First-principles data

Compound & Symmetry & System & Theory & Remark & Result & measured \\
\hline
HgS & P3_121, No. 152 & 1 GPa & LAK & - & average volume per atom 22.9 Å^3/atom & HgS (P3221) at ambient pressure: volume = 23.55 Å³/atom (diffraction) \\
27R-SiC & R3m, No. 160 & under uniaxial strain of +1.6% in the [11-20] direction & Vashishta (force field) & - & strain energy per atom 2.662 meV/atom; stress along the uniaxial loading direction (positive for tension) 5.104 GPa & - \\
ordered HgSe0.8Te0.2 & I-4m2, No. 119 & - & HSE06 & - & calculated band gap 0.00 eV & - \\
Bi2ScAlO6 & P4/mmm & at 4 GPa & TPSS & doubtful & hole effective mass (harmonic mean over directions) 1.403 m_e & - \\
Ca3Zr2HfO9 & P-3m1, No. 164 & - & PW91 & - & hole effective mass (harmonic mean over directions) 1.415 m_e & - \\
NbOS & Cmmm, No. 65 & fixed NbOSe cell & PBE & - & average distance from each atom to its closest neighbor 2.216 Å; mean distance d_avg of the 3 nearest atoms from the S site 2.564 Å & - \\
Cs2Tl2Br3Cl3 & Fmm2, No. 42 & - & PBEsol & - & electron band mass 0.22 m_e & - \\
ordered Mg0.5Zn0.5F2 & Cmmm, No. 65 & +1.6% [010] uniaxial strain, lateral dimensions fixed & PBE & - & calculated band gap 5.02 eV & - \\
ZrTa2Si6 & C222, No. 21 & - & rSCAN & doubtful: it includes the strain energy of another functional's geometry & heat of formation -0.48 eV atom⁻¹ & - \\
MgS & P6_3mc, No. 186 & -2.25% equibiaxial strain in (11-20) & PBEsol & - & average volume per atom 22.1 Å^3/atom & unstrained MgS (Fm-3m): volume = 17.61 Å³/atom (diffraction) \\
HfSiC2 & P63mc & - & WC & - & hole effective mass (harmonic mean over directions) 0.373 m_e & - \\
K3ClBr2 & P3m1 & P3m1 order with 31% unlike pairs & PBEsol & - & average volume per atom 33.7 Å^3/atom & - \\